Formula & Symmetry & observed & Functional & Remark & Result \\
\hline
yttrium monoaluminate & R32 & - & MACE-MPA-0+D3(BJ) (machine-learned potential) & - & VRH shear modulus G 78.52 GPa; Young's modulus (Voigt–Reuss–Hill average) 205.8 GPa; elastic modulus C11 317.8 GPa; elastic modulus C12 145.2 GPa; elastic modulus C13 122.2 GPa; elastic modulus C33 238.1 GPa \\
Sn2SiGe3 & Cmc2_1 & - & PET-MAD-S 1.6 (machine-learned potential) & - & VRH shear modulus G 37.07 GPa; Young's modulus (Voigt–Reuss–Hill average) 91.63 GPa; highest zone-center phonon frequency of the computed cell 377.9 cm⁻¹; E_mix (ref. SiGe and SnGe, both P63mc) 13.55 meV atom⁻¹; Poisson's ratio ν_H in the Hill approximation 0.236; Vickers hardness H_V from an empirical formula 5.597 GPa \\
Al4GaAs3Sb2 & R3m & - & PET-OMat-S (machine-learned potential) & - & VRH shear modulus G 33.51 GPa; Young's modulus (Voigt–Reuss–Hill average) 84.10 GPa \\
TaNbCN & Cm & - & MACE-MPA-0 (machine-learned potential) & - & VRH shear modulus G 106.8 GPa; Young's modulus (Voigt–Reuss–Hill average) 287.6 GPa; Poisson's ratio ν_H in the Hill approximation 0.347; polycrystalline longitudinal elastic wave velocity v_l 6.437 km/s; isotropic aggregate V_S 3.113 km/s; Debye temperature Θ_D from the average sound velocity 464.2 K \\
In3AlP4 & P-43m & - & r2SCAN & - & VRH shear modulus G 37.99 GPa; Young's modulus (Voigt–Reuss–Hill average) 97.25 GPa; E_mix (ref. AlP and InP, both F-43m) 9.800 meV atom⁻¹; Poisson's ratio ν_H in the Hill approximation 0.280; Vickers hardness H_V from an empirical formula 5.737 GPa; polycrystalline longitudinal elastic wave velocity v_l 5.416 km/s \\
Cd4Zn4S6TeSe & Fmm2 & - & Stillinger-Weber (force field) & - & VRH shear modulus G 32.23 GPa; Young's modulus (Voigt–Reuss–Hill average) 83.72 GPa; highest zone-center phonon frequency of the computed cell 437.1 cm⁻¹; E_mix (ref. Cd2Zn2S3Se and Cd2Zn2S3Te, both Pmm2) 3.938 meV atom⁻¹ \\
LuLaNa2O4 & I-4m2 & - & PBE & - & VRH shear modulus G 45.27 GPa; Young's modulus (Voigt–Reuss–Hill average) 117.0 GPa; highest zone-center phonon frequency of the computed cell 438.1 cm⁻¹; E_mix (ref. NaLaO2 and NaLuO2, both I41/amd) 28.07 meV atom⁻¹; polycrystalline longitudinal elastic wave velocity v_l 5.067 km/s; harmonic mean of the directional hole effective masses 1.087 mₑ \\
fcc strontium & - & shear modulus 6.03 GPa, Young's modulus 15.7 GPa (α (A1), 298 K), C11 17 GPa (from measured phonon spectra), C12 9.9 GPa (single crystal, 298 K), C44 9.9 GPa (from measured phonon spectra), Poisson's ratio 0.28 (fcc, polycrystal, derived from measured elastic moduli) & MACE-MPA-0 (machine-learned potential) & - & VRH shear modulus G 7.79 GPa; Young's modulus (Voigt–Reuss–Hill average) 19.75 GPa; elastic modulus C11 21.06 GPa; elastic modulus C12 10.70 GPa; elastic modulus C44 10.24 GPa; Poisson's ratio ν_H in the Hill approximation 0.268 \\
Ga2InP2As & Imm2 & - & GFN1-xTB (tight binding) & - & VRH shear modulus G 32.28 GPa; Young's modulus (Voigt–Reuss–Hill average) 83.68 GPa \\
GdLaO2S & P3m1 & - & SevenNet-0 (machine-learned potential) & - & VRH shear modulus G 48.33 GPa; Young's modulus (Voigt–Reuss–Hill average) 125.4 GPa; elastic modulus C11 164.1 GPa; elastic modulus C12 77.52 GPa; elastic modulus C13 72.72 GPa; elastic modulus C33 154.1 GPa \\
Zn2KRbF6 & Fm-3m & - & PBE & - & VRH shear modulus G 33.61 GPa; Young's modulus (Voigt–Reuss–Hill average) 86.90 GPa; highest zone-center phonon frequency of the computed cell 474.6 cm⁻¹; E_mix (ref. KZnF3 and RbZnF3, both Pm-3m) 1.307 meV atom⁻¹; Poisson's ratio ν_H in the Hill approximation 0.293; polycrystalline longitudinal elastic wave velocity v_l 5.194 km/s \\
AlBAsSb & R3m & - & SevenNet-0 (machine-learned potential) & doubtful: it relaxed to a cell whose proportions differ from the given one's by over 8% & VRH shear modulus G 17.44 GPa; Young's modulus (Voigt–Reuss–Hill average) 48.34 GPa; elastic modulus C11 89.17 GPa; elastic modulus C12 45.08 GPa; elastic modulus C13 79.74 GPa; elastic modulus C33 122.4 GPa \\
Ni2GeSi & Pmc2_1 & - & SevenNet-0 (machine-learned potential) & - & VRH shear modulus G 35.45 GPa; Young's modulus (Voigt–Reuss–Hill average) 98.51 GPa \\
LaSi2TaO8 & I-4m2 & - & MACE-MPA-0 (machine-learned potential) & - & VRH shear modulus G 68.92 GPa; Young's modulus (Voigt–Reuss–Hill average) 183.2 GPa; elastic modulus C11 314.2 GPa; elastic modulus C12 57.00 GPa; elastic modulus C13 123.6 GPa; elastic modulus C33 414.5 GPa \\
Ge5Si9 & C2 & - & PET-MAD-S 1.6 (machine-learned potential) & - & VRH shear modulus G 49.99 GPa; Young's modulus (Voigt–Reuss–Hill average) 124.4 GPa; Poisson's ratio ν_H in the Hill approximation 0.244; Vickers hardness H_V from an empirical formula 7.549 GPa \\
MoNb & Cmm2 & - & PET-MAD-S 1.6 (machine-learned potential) & - & VRH shear modulus G 56.99 GPa; Young's modulus (Voigt–Reuss–Hill average) 151.4 GPa; Poisson's ratio ν_H in the Hill approximation 0.328 \\
PtNi3As8 & R-3 & - & PET-OMat-S (machine-learned potential) & - & VRH shear modulus G 53.56 GPa; Young's modulus (Voigt–Reuss–Hill average) 139.4 GPa; highest zone-center phonon frequency of the computed cell 264.6 cm⁻¹; E_mix (ref. PtAs2 and NiAs2, both Pa-3) 15.16 meV atom⁻¹; Poisson's ratio ν_H in the Hill approximation 0.301; polycrystalline longitudinal elastic wave velocity v_l 4.851 km/s \\
Sn2Ge4Te3Se3 & Cm & - & SevenNet-l3i5 (machine-learned potential) & - & VRH shear modulus G 12.21 GPa; Young's modulus (Voigt–Reuss–Hill average) 32.33 GPa; highest zone-center phonon frequency of the computed cell 177.1 cm⁻¹; E_mix (ref. SnGe2Te3 and SnGe2Se3, both Cm) 4.933 meV atom⁻¹; Poisson's ratio ν_H in the Hill approximation 0.324; polycrystalline longitudinal elastic wave velocity v_l 2.876 km/s \\
MgCdTe2 & I-42d & - & MACE-MPA-0 (machine-learned potential) & - & VRH shear modulus G 11.87 GPa; Young's modulus (Voigt–Reuss–Hill average) 31.76 GPa; elastic modulus C11 42.14 GPa; elastic modulus C12 27.95 GPa; elastic modulus C13 28.11 GPa; elastic modulus C33 41.29 GPa \\
PdNiSi2 & P21 & - & MACE-MPA-0 (machine-learned potential) & - & VRH shear modulus G 40.41 GPa; Young's modulus (Voigt–Reuss–Hill average) 111.9 GPa \\
Nb2LiNaO6 & R3 & - & PW91 & - & VRH shear modulus G 42.09 GPa; Young's modulus (Voigt–Reuss–Hill average) 110.8 GPa; Poisson's ratio ν_H in the Hill approximation 0.317; polycrystalline longitudinal elastic wave velocity v_l 5.969 km/s; isotropic aggregate V_S 3.092 km/s; Debye temperature Θ_D from the average sound velocity 453.1 K \\
Li2CuMoWO8 & P1 & - & PBE & - & VRH shear modulus G 43.08 GPa; Young's modulus (Voigt–Reuss–Hill average) 107.0 GPa; highest zone-center phonon frequency of the computed cell 861.9 cm⁻¹; max. atomic spin moment m_s 0.592 μB; E_mix (ref. Li2CuW2O8 and Li2CuMo2O8, both P-1) 1.346 meV atom⁻¹; Poisson's ratio ν_H in the Hill approximation 0.241 \\
GaAlSc2O6 & Cm & - & SevenNet-l3i5 (machine-learned potential) & - & VRH shear modulus G 62.83 GPa; Young's modulus (Voigt–Reuss–Hill average) 165.9 GPa; highest zone-center phonon frequency of the computed cell 749.3 cm⁻¹; E_mix (ref. ScAlO3 and ScGaO3, both Cm) -8.588 meV atom⁻¹; Poisson's ratio ν_H in the Hill approximation 0.320; polycrystalline longitudinal elastic wave velocity v_l 7.563 km/s \\
MgGeN2 & R3m & - & PET-OMat-S (machine-learned potential) & - & VRH shear modulus G 69.96 GPa; Young's modulus (Voigt–Reuss–Hill average) 176.9 GPa; elastic modulus C11 239.1 GPa; elastic modulus C12 84.03 GPa; elastic modulus C13 49.20 GPa; elastic modulus C33 283.9 GPa \\
AuAg2Ca3PSb2 & Pm & - & PET-OMat-S (machine-learned potential) & - & VRH shear modulus G 26.67 GPa; Young's modulus (Voigt–Reuss–Hill average) 68.84 GPa; highest zone-center phonon frequency of the computed cell 223.0 cm⁻¹; E_mix (ref. Ca3Ag3PSb2 and Ca3Au3PSb2, both P-6) 3.150 meV atom⁻¹ \\
In5As4Sb & R3m & - & PET-OMAD-S (machine-learned potential) & - & VRH shear modulus G 22.63 GPa; Young's modulus (Voigt–Reuss–Hill average) 58.85 GPa; elastic modulus C11 83.68 GPa; elastic modulus C12 33.96 GPa; elastic modulus C13 28.62 GPa; elastic modulus C33 92.12 GPa \\
In2Ga4AsP5 & Cm & - & SevenNet-l3i5 (machine-learned potential) & - & VRH shear modulus G 36.28 GPa; Young's modulus (Voigt–Reuss–Hill average) 91.01 GPa; highest zone-center phonon frequency of the computed cell 339.4 cm⁻¹; E_mix (ref. InGa2P3 and InGa2As3, both Cm) 2.618 meV atom⁻¹; Poisson's ratio ν_H in the Hill approximation 0.254; Vickers hardness H_V from an empirical formula 5.479 GPa \\
CdHg2STe2 & P3m1 & - & PET-MAD-S 1.6 (machine-learned potential) & - & VRH shear modulus G 12.10 GPa; Young's modulus (Voigt–Reuss–Hill average) 33.18 GPa; elastic modulus C11 62.43 GPa; elastic modulus C12 33.07 GPa; elastic modulus C13 31.11 GPa; elastic modulus C33 70.88 GPa \\
MoWSi4 & Cmmm & - & PBEsol & - & VRH shear modulus G 194.3 GPa; Young's modulus (Voigt–Reuss–Hill average) 453.0 GPa \\
Mg6GaAl3O12 & Cm & - & MACE-MPA-0 (machine-learned potential) & - & VRH shear modulus G 44.25 GPa; Young's modulus (Voigt–Reuss–Hill average) 121.0 GPa; highest zone-center phonon frequency of the computed cell 706.9 cm⁻¹; Poisson's ratio ν_H in the Hill approximation 0.367; polycrystalline longitudinal elastic wave velocity v_l 7.968 km/s; isotropic aggregate V_S 3.650 km/s \\
AlCuNi & I4mm & - & MACE-MPA-0 (machine-learned potential) & - & VRH shear modulus G 37.60 GPa; Young's modulus (Voigt–Reuss–Hill average) 103.8 GPa; elastic modulus C11 149.1 GPa; elastic modulus C12 147.1 GPa; elastic modulus C13 128.9 GPa; elastic modulus C33 203.2 GPa \\
SnSiO4 & I4_1/amd & - & PBE & - & VRH shear modulus G 83.90 GPa; Young's modulus (Voigt–Reuss–Hill average) 218.8 GPa; elastic modulus C11 329.8 GPa; elastic modulus C12 52.95 GPa; elastic modulus C13 134.1 GPa; elastic modulus C33 413.1 GPa \\